| compound | symmetry | case | method | result | experiment |
|---|---|---|---|---|---|
| NaTl-type LiAl | - | biaxially strained by +1% in the (111) plane | DFT-PBEsol | a 6.357 angstrom; density 1.754 g cm⁻³; mean nearest-neighbour distance 2.728 angstrom; shortest Al–neighbor distance in the first coordination shell 2.731 angstrom; distance from aluminum to the furthest atom in its first coordination sphere 2.760 angstrom; ε_zz (z normal to the (111) plane) -0.256 % | unstrained LiAl (δ, cubic, Fd-3m): density = 1.725 g/cm³; unstrained LiAl (δ, cubic, Fd-3m): a = 6.37 Å |
| O3 Pb1 Zr1 | P4mm | - | DFT-PBEsol | a 4.117 angstrom; lattice parameter c 4.254 angstrom; density 7.977 g cm⁻³; mean nearest-neighbour distance 2.134 angstrom; shortest Zr–neighbor distance in the first coordination shell 1.976 angstrom; distance from zirconium to the furthest atom in its first coordination sphere 2.278 angstrom | O3 Pb1 Zr1 (Pbam): density = 8.3 g/cm³ |
| MnNbO3 | R3c | - | PBE+U | a 5.382 angstrom; lattice parameter c 14.49 angstrom | - |
| 15R-SiC | R3m | - | DFT-r2SCAN | a 3.078 angstrom; lattice parameter c 37.77 angstrom; density 3.222 g cm⁻³; mean nearest-neighbour distance 1.885 angstrom; shortest C–neighbor distance in the first coordination shell 1.884 angstrom; distance from carbon to the furthest atom in its first coordination sphere 1.894 angstrom | a = 3.08, c = 37.7 Å (15-layer polytype), density = 3.21 g/cm³ (15R) |
| TaCoP | Pnma | - | DFT-PBE | a 6.110 angstrom; b-axis length 3.596 angstrom; lattice parameter c 6.954 angstrom | - |
| O8 Sc1 Ta2 Y1 | P2 | - | DFT-r2SCAN | a 4.973 angstrom; b-axis length 5.685 angstrom; lattice parameter c 5.201 angstrom; density 7.054 g cm⁻³; mean nearest-neighbour distance 1.968 angstrom; angle between the a and c axes of the conventional cell 93.24 deg | - |
| Cd4 S1 Se3 | Cm | - | DFT-PBEsol | a 15.70 angstrom; b-axis length 4.251 angstrom; lattice parameter c 7.360 angstrom; density 5.499 g cm⁻³; mean nearest-neighbour distance 2.577 angstrom; angle between the a and c axes of the conventional cell 118.0 deg | - |
| C5 Ge1 Si4 | R3m | biaxially strained by -1.5% in the (0001) plane | DFT-PBE | a 3.078 angstrom; lattice parameter c 38.52 angstrom; density 3.861 g cm⁻³; mean nearest-neighbour distance 1.890 angstrom; shortest Ge–neighbor distance in the first coordination shell 1.920 angstrom; distance from germanium to the furthest atom in its first coordination sphere 1.997 angstrom | - |
| Co7 Ge6 Ti4 | Im-3m | - | DFT-PBE | a 7.658 angstrom | - |
| Hg1 Mg5 S1 Se3 Te2 | Cm | - | DFT-PBEsol | a 15.83 angstrom; b-axis length 4.315 angstrom; lattice parameter c 10.22 angstrom; density 4.170 g cm⁻³; mean nearest-neighbour distance 2.583 angstrom; angle between the a and c axes of the conventional cell 105.2 deg | - |
| θ-Al2O3 | - | - | DFT-PBEsol | a 11.83 angstrom; b-axis length 2.923 angstrom; lattice parameter c 5.641 angstrom; density 3.580 g cm⁻³; mean nearest-neighbour distance 1.794 angstrom; angle between the a and c axes of the conventional cell 104.1 deg | a = 11.86, c = 5.63 Å (powder, X-ray diffraction, on the paper's own axes), density = 3600 kg/m³, or 3.6 g/cm³ (θ, approximate value) |
| O4 Ti1 W1 | Cmmm | - | DFT-PBE | a 6.685 angstrom; b-axis length 6.925 angstrom; lattice parameter c 2.875 angstrom; density 7.378 g cm⁻³; mean nearest-neighbour distance 1.992 angstrom | - |
| Cu1 O3 Sr2 | Immm | biaxially strained by -1.6% in the (001) plane | DFT-PBE | a 3.495 angstrom; b-axis length 3.914 angstrom; lattice parameter c 12.84 angstrom; density 5.423 g cm⁻³; mean nearest-neighbour distance 2.163 angstrom; shortest Cu–neighbor distance in the first coordination shell 1.957 angstrom | Cu1 O3 Sr2 (orthorhombic, linear Cu-O chains, Immm): a = 12.709, b = 3.914, c = 3.499 Å (powder X-ray diffraction, on the paper's own axes) |
| Mg3Cu3As4 | P-43m | - | DFT-PBEsol | a 5.800 angstrom; density 4.795 g cm⁻³; mean nearest-neighbour distance 2.487 angstrom | - |
| Br2 H2 K2 Sr1 | P4/mmm | at a pressure of 2 GPa | r²SCAN+D3(BJ) | a 4.535 angstrom; lattice parameter c 9.491 angstrom; density 2.788 g cm⁻³; mean nearest-neighbour distance 2.747 angstrom; shortest Sr–neighbor distance in the first coordination shell 2.267 angstrom; distance from strontium to the furthest atom in its first coordination sphere 2.267 angstrom | - |
| RuCo | P3m1 | -1% biaxial strain in the (0001) plane | DFT-PBEsol | a 2.588 angstrom; lattice parameter c 16.24 angstrom; density 11.28 g cm⁻³; mean nearest-neighbour distance 2.497 angstrom; shortest Co–neighbor distance in the first coordination shell 2.424 angstrom; distance from cobalt to the furthest atom in its first coordination sphere 2.588 angstrom | - |
| Pb2 Se1 Te2 Zn1 | P3m1 | at a pressure of 3 GPa | DFT-r2SCAN | a 4.257 angstrom; lattice parameter c 10.69 angstrom; density 8.058 g cm⁻³; mean nearest-neighbour distance 2.913 angstrom; shortest Pb–neighbor distance in the first coordination shell 2.940 angstrom; distance from lead to the furthest atom in its first coordination sphere 3.319 angstrom | - |
| La1 Mg2 O6 Ta1 | R-3 | - | DFT-PBEsol | a 5.567 angstrom; lattice parameter c 14.28 angstrom; density 6.039 g cm⁻³; mean nearest-neighbour distance 2.044 angstrom; shortest La–neighbor distance in the first coordination shell 2.398 angstrom; distance from lanthanum to the furthest atom in its first coordination sphere 2.398 angstrom | - |
| As1 Ge1 P1 Pb1 | R3m | at a pressure of 4 GPa | PBE+D3(BJ) | a 3.799 angstrom; lattice parameter c 24.70 angstrom; density 6.222 g cm⁻³; mean nearest-neighbour distance 2.403 angstrom; shortest As–neighbor distance in the first coordination shell 2.460 angstrom; distance from arsenic to the furthest atom in its first coordination sphere 2.460 angstrom | - |
| HfZrTiSiO8 | P2 | -1% biaxial strain in the (100) plane | DFT-r2SCAN | a 5.413 angstrom; b-axis length 5.363 angstrom; lattice parameter c 5.513 angstrom; density 5.544 g cm⁻³; mean nearest-neighbour distance 1.874 angstrom; shortest O–neighbor distance in the first coordination shell 1.791 angstrom | - |
| In1 S1 | P-6m2 | biaxially strained by +1.5% in the (0001) plane | PBE+D3(BJ) | a 3.929 angstrom; lattice parameter c 15.81 angstrom; density 4.615 g cm⁻³; mean nearest-neighbour distance 2.542 angstrom; shortest In–neighbor distance in the first coordination shell 2.542 angstrom; distance from indium to the furthest atom in its first coordination sphere 2.789 angstrom | unstrained In1 S1 (orthorhombic, Pnnm): density = 5.2 g/cm³ (298 K) |
| Ni4 Ru1 W10 | P42/mnm | - | DFT-PBE | a 9.380 angstrom; lattice parameter c 4.954 angstrom | - |
| Fe4 Ni3 | Immm | biaxially strained by -1.2% in the (001) plane | DFT-PBEsol | a 2.447 angstrom; b-axis length 3.456 angstrom; lattice parameter c 17.68 angstrom; density 8.873 g cm⁻³; mean nearest-neighbour distance 2.447 angstrom; shortest Ni–neighbor distance in the first coordination shell 2.447 angstrom | - |
| O4 Ti1 Zr1 | C2/m | biaxially strained by +0.75% in the (010) plane | DFT-PBEsol | a 12.80 angstrom; b-axis length 3.842 angstrom; lattice parameter c 6.815 angstrom; density 4.210 g cm⁻³; mean nearest-neighbour distance 1.909 angstrom; shortest O–neighbor distance in the first coordination shell 1.756 angstrom | unstrained O4 Ti1 Zr1 (orthorhombic, Pbcn): density = 5.15 g/cm³ (theoretical density from unit cell) |